Calculated properties

Formula, Symmetry, System, Functional, Volume [Å³/atom], measured
orthorhombic tridymite (SiO2), C2221, -1.2% biaxial strain in the (001) plane, GGA-PBE, 15, unstrained SiO2 (C2221): volume 15.08 Å³/atom (diffraction)
CsIF₂, R3̄m, -, SevenNet-0 (machine-learned potential), 28, -
TaVCrC, P3̄m1, external pressure of 6 GPa, DFT-LDA, 11, -
rock-salt SnTe, Fm3̄m, ε_biax = +2% in the (110) plane, PBE+SOC, 34, unstrained SnTe (Fm-3m): volume 31.55 Å³/atom (diffraction)